hcp Cd (space group P63/mmc), at 1.5 GPa | GGA-PBEsol | density of states N(E) averaged over approximately E_F ± 0.2 eV 0.266 states/eV per atom
monoclinic C10H16N4O4 (space group #14), 2 GPa | r2SCAN+D3(BJ) | minimum optical phonon frequency ω_min at the Γ point (imaginary modes negative) 22.69 cm^-1
orthorhombic SnNiZr (space group #63) | r2SCAN+D3(BJ) | volume 18.5 A^3/atom; vs measured: SnNiZr (F-43m): volume = 18.91 Å³/atom (diffraction)
tetragonal GaNi4Pt4 (space group #139) | r²SCAN | volume 13.1 A^3/atom
trigonal SiC (space group #156) | B1WC | theoretical lowest direct band-gap energy E_dir 3.905 eV | median energy of optical transitions 8.654 eV; vs measured: SiC (cubic, F-43m): smallest direct gap = 6.0 eV (300 K)
cubic AgCo2S4 (space group #227), 7.5 GPa | GGA-PBEsol | volume 15.0 A^3/atom
rhombohedral LaFAt2 (space group #160) | rev-vdW-DF2 | minimum optical phonon frequency ω_min at the Γ point (imaginary modes negative) 49.39 cm^-1
cubic Pt3NiSi8 (space group #221) | GGA-PBEsol (remark: doubtful) | optical constant n at 589 nm 3.619 | k at 589 nm 2.182
trigonal ZnLiNaO2 (space group #156), -3.6% uniaxial strain parallel to [0001] | HSE | mean strain normal to the load axis 0.848 %
orthorhombic YGeSi (space group #63) | PBEsol+SOC | density of states N(E) averaged over approximately E_F ± 0.2 eV 0.427 states/eV per atom
orthorhombic Cl (space group #64), 6 GPa | r2SCAN+D3(BJ) (remark: without LO-TO splitting) | highest-frequency Γ mode without LO–TO splitting 493 cm^-1; vs measured: Cl (Cmce) at ambient pressure: highest zone-centre phonon = 539 cm⁻¹ (Raman spectroscopy)
tetragonal Ni8W (space group #139) | MACE-MPA-0 (machine-learned potential) | bulk modulus K 211 GPa